Computed values

Calculations on Mn2TiMoO6 in P1 with r2SCAN+U yield a volume of 11.3 Å³ per atom.
With r2SCAN, we obtain for orthorhombic AgSe2 in Pnnm a volume of 23.5 Å³ per atom.
With PBE, we obtain for tetragonal CrBaCl4 in I4_1/a a volume of 29.6 Å³ per atom.
Calculations on monoclinic Os3Ni2Hf3B2 in P2/m with r2SCAN yield a volume of 13.5 Å³ per atom.
Calculations on triclinic KMnC2O6 in P-1 with r2SCAN+U yield a volume of 12.3 Å³ per atom.
Calculations on monoclinic Sc3CaO5 in C2/m with PBE yield a volume of 12.0 Å³ per atom.
With PBE, we obtain for Ba3TiO5 in I4/mcm a volume of 18.0 Å³ per atom.
Calculations on triclinic FeAgCl6 in P-1 with r2SCAN+rVV10 yield a volume of 23.6 Å³ per atom.
With PBE, we obtain for GdMoO4 in P2/c a volume of 12.7 Å³ per atom.
Calculations on rhombohedral Ni2O3 in R-3 with r2SCAN+U yield a volume of 9.1 Å³ per atom.
Calculations on rhombohedral Li4NCl in R-3m with r2SCAN yield a volume of 12.5 Å³ per atom.
With r2SCAN, we obtain for tetragonal BaK2Br6 in P4/mmm (ISPIN = 1) a volume of 39.9 Å³ per atom.
With r2SCAN, we obtain for rhombohedral AlBaCsF6 in R-3m a volume of 16.2 Å³ per atom.
With r2SCAN+D4, we obtain for orthorhombic GaH6B in Cmcm a volume of 11.7 Å³ per atom.
With r2SCAN, we obtain for monoclinic Ag3Na2O4 in C2/m a volume of 14.9 Å³ per atom.
Calculations on Cs2In3 in I4/mmm with r2SCAN yield a volume of 40.7 Å³ per atom. Measurements on Cs2In3 (I-4m2) find a volume of 39.42 Å³/atom (diffraction).